monoclinic GePSe3 (C2/m, No. 12) (constrained to the SnPSe3 lattice) was studied in rev-vdW-DF2, where its hole conductivity effective mass (directional harmonic mean) equals 0.614 m₀.

Within DFT (PBEsol), tetragonal O4SiTi (I4_1md, No. 109) (under biaxial strain of -0.75% in the (100) plane) is found to have a hole conductivity effective mass (directional harmonic mean) of 1.628 m₀.

O4SiZn2-II (under uniaxial strain of +3.6% in the [001] direction) was studied in DFT (PBE) (remark: doubtful), where its hole conductivity effective mass (directional harmonic mean) equals 2.586 m₀.

When unstrained AlSb (F-43m) is measured, the hole mass is 0.4 m_e (mean value). Within DFT (PBEsol), AlSb (under biaxial strain of +1% in the (111) plane) is found to have a hole conductivity effective mass (directional harmonic mean) of 0.175 m₀, an elastic strain energy of 2.022 meV atom⁻¹ and an average in-plane stress (tensile positive) of 1.120 GPa.

Experiment gives unstrained Br3CsPb (Pnma) a hole mass of 0.26 m_e (angle-resolved photoelectron spectroscopy). cubic perovskite Br3CsPb (under uniaxial strain of +0.8% in the [111] direction) was studied in DFT (PBEsol), where its hole conductivity effective mass (directional harmonic mean) equals 0.134 m₀, its elastic strain energy equals 0.096 meV atom⁻¹ and its σ (uniaxial, tension positive) equals 0.091 GPa.

Within r2SCAN meta-GGA, rhombohedral Al2BiLaO6 (R32, No. 155) is found to have a hole conductivity effective mass (directional harmonic mean) of 1.803 m₀.

Within DFT (PBE), cubic LaO6RbSrTe (F-43m, No. 216) (at p = 6 GPa) (remark: doubtful) is found to have a hole conductivity effective mass (directional harmonic mean) of 1.918 m₀.

monoclinic InN8ScY6 (C2/m, No. 12) ([100] axis strained by +4.5%, remaining dimensions unchanged) was studied in DFT (PBEsol), where its hole conductivity effective mass (directional harmonic mean) equals 0.498 m₀, its elastic strain energy equals 27.80 meV atom⁻¹ and its σ (uniaxial, tension positive) equals 14.38 GPa.

Sb2Se3 (Pnma) (+1% uniaxial strain along [010]) was studied in DFT-LDA, where its hole conductivity effective mass (directional harmonic mean) equals 0.375 m₀.

Within PBE+D3(BJ), rhombohedral F12Li2TiW (R-3m, No. 166) (biaxially strained by +3% in the (0001) plane, cell otherwise fixed) (remark: doubtful) is found to have a hole conductivity effective mass (directional harmonic mean) of 6.914 m₀.

geikielite (MgO3Ti) (R-3, No. 148) was studied in DFT (PBE) (remark: doubtful), where its hole conductivity effective mass (directional harmonic mean) equals 2.181 m₀.

rhombohedral Cd3SeTe3Zn (R3m, No. 160) was studied in DFT (PBEsol), where its hole conductivity effective mass (directional harmonic mean) equals 0.140 m₀.